DFT results

r²SCAN+rVV10 predicts that CaCd$_2$ZnSe$_4$ [No. 121] has a theoretical density of 4.77 g/cm³, an E$_{compound}$ − E$_{competing}$ phases of 110 meV atom⁻¹ and an energy of cohesion of 3.22 eV per atom.
r²SCAN with the gap of HSE06, with independent particles gives Bi$_4$Nb$_2$O$_{11}$ [No. 2] an Im(ñ) of the film at 532 nm of 0.00 and a real part of the film's complex refractive index at 532 nm of 2.48.
r2SCAN meta-GGA gives Ca2Cu2HfS5 [C2/m] a bulk elastic modulus of 65 GPa.
r²SCAN, for the best-conducting or the mean polarisation predicts that Sc$_2$FeSi$_2$ [No. 12] has an energy of the lowest-lying plasmon mode for the most conducting or the mean polarization of 17.01 eV.
r²SCAN+rVV10 predicts that LiTiO2 [I41/amd] (remark: the magnetic order is undecided) has a maximum atomic magnetic moment μ$_{max}$ of 0.26 μB, a magnetization of 0.00 T, a magnitude of the spin polarisation of the Fermi-level density of states of 0.00 % and an energetic preference for ferromagnetism over the lowest-lying alternative ordering of -3 meV per magnetic atom.
r2SCAN meta-GGA predicts that Ho$_2$Co$_{12}$Si$_7$ [No. 174] has a theoretical density of 7.94 g/cm³, an E$_{compound}$ − E$_{competing}$ phases of 28 meV atom⁻¹ and a density of states at the Fermi energy of 0.60 per eV per atom.
r2SCAN meta-GGA gives Sc$_4$AsSe$_3$ [No. 166] a heat of formation of -1.8 eV per atom.
r2SCAN meta-GGA gives wurtz-stannite Cu$_2$CdSiSe$_4$ an electron-phonon coupling strength calculated with r2SCAN at a hole concentration of 0.1 per atom of 0.30, a logarithmic average frequency of the Eliashberg function α²F(ω) from r2SCAN with 0.1 doped holes per atom of 9.9 meV, a superconducting T$_c$ from an anisotropic r2SCAN calculation at a hole concentration of 0.1 per atom of 0.0 K and a r2SCAN T$_c$ for p-type doping of 0.1 holes per atom of 0.0 K.
Measurements on CuGaS2 (I-42d) find a thermal conductivity of 9.3 W/(m K) (295 K). Boltzmann equation in r²SCAN gives chalcopyrite CuGaS2 [I-42d] (temperature: 300) an average κ$_L$ at room temperature (BTE, r2SCAN) of 11.04 W/(m K), a 300 K lattice thermal conductivity (LTC) in the lowest-κ direction from r2SCAN Boltzmann transport calculations of 10.56 W/(m K), a max-to-min anisotropy ratio of the phonon thermal conductivity at room temperature from r²SCAN BTE calculations of 1.14 and an average frequency-normalised phonon broadening at room temperature at the r2SCAN level of 2.8 %.
r²SCAN+rVV10 predicts that La2SiO5 [C2/c] has a bulk elastic modulus of 80 GPa.
HSE06 hybrid DFT gives BeZnSi$_2$P$_4$ [No. 82] a computed energy gap of 2.0 eV.
r²SCAN, with independent particles predicts that fluorite-type CoSi2 [Fm-3m] has an Im(ñ) of the film at 193 nm of 3.03 and a real part of the film's complex refractive index at 193 nm of 2.76.